First-principles data

MgZnGeSe4 in I-4 by DFT-r2SCAN => enthalpy of formation -0.77 eV per atom
In7N2P5 in R3m by DFT-PBEsol (remark: without LO-TO splitting) => highest Γ-point phonon frequency 514 cm^-1
Ba2CdSbO6 in Fm-3m by SevenNet-0 (machine-learned potential) => lowest Γ-point phonon frequency excluding acoustic modes (imaginary reported as negative) -91.76 cm^-1
AgF2 in P21/c, -0.5% biaxial strain in the (001) plane by DFT-PBEsol => DOS near EF (about ±0.2 eV) 0.441 states/eV per atom, total energy per atom referenced to zero strain 0.061 meV/atom, average in-plane normal stress (+ tensile, − compressive) -0.131 GPa
rock-salt ZrN in Fm-3m, (111) biaxial strain, ε = +1.5% by DFT-r2SCAN => basal-plane ρλ 6.825 10⁻¹⁶ Ω m², c-axis resistivity–mean free path product 6.880 10⁻¹⁶ Ω m², total energy per atom referenced to zero strain 7.197 meV/atom, average in-plane normal stress (+ tensile, − compressive) 6.375 GPa
KGaO2 in I-42d by DFT-PBEsol => orientationally averaged effective hole mass (harmonic average) 2.026 m₀, modulus of rigidity (Hill average) 28.44 GPa, modulus of elasticity (Hill average) 74.62 GPa, stiffness matrix element C11 148.5 GPa, stiffness matrix element C12 44.18 GPa
VMo5Al2 in P-4m2 by SevenNet-0 (machine-learned potential) (remark: without LO-TO splitting) => highest Γ-point phonon frequency 311 cm^-1
ThIn2F6 in P-62m by SevenNet-l3i5 (machine-learned potential) => enthalpy of formation -3.07 eV per atom
Zn4SSe2Te in I-42m by DFT-r2SCAN => crystallographic density Dx 5.176 g/cm^3, mean NN distance 2.413 Å, lattice parameter a 5.710 Å, c lattice constant 11.39 Å, average of the 4 shortest interatomic distances from the Zn site 2.474 Å
HfSi in Cmcm by MS-B86bl => cell volume per atom 16.9 Å3/atom; vs measured: HfSi (Pnma): volume 16.97 Å³/atom (diffraction)
Ag2HfP2 in P-3m1 by DFT-r2SCAN => calculated band gap 0.00 eV
RbPtO6Cl in P312 by DFT-r2SCAN => lowest Γ-point phonon frequency excluding acoustic modes (imaginary reported as negative) 66.91 cm^-1, average ε∞ 4.239, isotropically averaged refractive index n(λ → ∞) 2.059, refractive index difference ne − no -0.671
beta-Ga2Se3 in Cc by r2SCAN+D3(BJ)-ATM => enthalpy of formation -0.70 eV per atom; vs measured: Ga2Se3 (phase not stated): formation enthalpy -406 kJ/mol (298 K, emf cell)
Sc3Cu2Zn3 in P-62m by PET-OMAD-S (machine-learned potential) => lowest Γ-point phonon frequency excluding acoustic modes (imaginary reported as negative) 91.43 cm^-1
Sc3Ir2Sn3 in P-62m by DFT-HSE06 => calculated band gap 0.00 eV
P4Te3 in R-3m by DFT-HSE06 (remark: doubtful: it relaxed to a cell whose proportions differ from the given one's by over 8%) => DOS near EF (about ±0.2 eV) 0.109 states/eV per atom
Re2S2TeSe in Imm2 by DFT-PBEsol => enthalpy of formation -0.48 eV per atom
Sn2Ge3 in R3m by PET-OMAD-S (machine-learned potential) => enthalpy of formation 0.04 eV per atom
HfTiC2 in Pmmn by rev-vdW-DF2 => cell volume per atom 11.2 Å3/atom
Cu3AsTe2Se2 in C2, [001] axis strained uniaxially by +1% by DFT-HSE06 => total energy per atom referenced to zero strain 0.333 meV/atom, uniaxial stress (+ tensile, − compressive) 0.429 GPa
BaAl2As2 in R-3m by PET-OMat-S (machine-learned potential) => lowest Γ-point phonon frequency excluding acoustic modes (imaginary reported as negative) 83.58 cm^-1
Ca4AsP11 in P1, +2% biaxial strain in the (100) plane, other dimensions held by DFT-PBEsol => lowest Γ-point phonon frequency excluding acoustic modes (imaginary reported as negative) 48.15 cm^-1
B2CSe in I-42d by PET-OMat-S (machine-learned potential) => modulus of rigidity (Hill average) 170.8 GPa, modulus of elasticity (Hill average) 399.5 GPa, stiffness matrix element C11 413.0 GPa, stiffness matrix element C12 79.24 GPa, stiffness matrix element C13 108.9 GPa, stiffness matrix element C33 392.8 GPa
CdMgSSe in Cm by r2SCAN+D3(BJ)-ATM => average ε∞ 4.852, isotropically averaged refractive index n(λ → ∞) 2.203